Simulation summary

1. zinc-blende GaN (F-43m), Pt substituting for Ga, 1 in 27: r²SCAN lattice constant a 4.512 Å, mean distance from the doped site to its 4 nearest neighbours 2.100 Å, change in volume per atom 0.963 %
2. ordered SnS1.5Te0.5 (No. 6), Bi_Sn (site 2 of 4), 1 in 8: r2SCAN+D3(BJ) lattice constant a 6.607 Å, lattice constant b 3.770 Å, lattice constant c 12.51 Å, mean distance from the doped site to its 6 nearest neighbours 2.751 Å, change in volume per atom 1.136 %
3. Ge3Se5Sn3Te (No. 8), Sb_Ge (next to 5 Se and 1 Te), 16.7% Sb: PBEsol lattice constant a 18.31 Å, lattice constant b 4.086 Å, lattice constant c 8.413 Å, mean distance from the doped site to its 6 nearest neighbours 2.924 Å, change in volume per atom 1.371 %
4. InLa2NSr (No. 10), Fe_In, 1 in 6: r²SCAN lattice constant a 5.160 Å, lattice constant b 5.037 Å, lattice constant c 5.371 Å, mean distance from the doped site to its 12 nearest neighbours 3.338 Å, change in volume per atom 0.765 %
5. CInNbV (No. 164), Mo_Nb, 1 in 8: r²SCAN lattice constant a 3.115 Å, lattice constant c 13.84 Å, mean distance from the doped site to its 3 nearest neighbours 2.143 Å, change in volume per atom -0.521 %
6. Au2Ca5Sn (No. 69), Zn_Au, 1 in 8: r²SCAN lattice constant a 11.18 Å, lattice constant b 11.23 Å, lattice constant c 14.91 Å, mean distance from the doped site to its 9 nearest neighbours 3.114 Å, change in volume per atom 0.445 %
7. L12 Ni3Sn: r²SCAN lattice constant a 3.691 Å, density 9.731 g/cm³, mean distance to the nearest neighbour 2.610 Å, shortest distance between two atoms 2.610 Å [experiment: a = 3.735 Å (diffraction)]
8. MgCu2SnTe4 (P-42m), Sb substituting for Te, 1 in 16: r²SCAN lattice constant a 6.213 Å, lattice constant c 6.200 Å, mean distance from the doped site to its 4 nearest neighbours 2.659 Å, change in volume per atom -0.191 %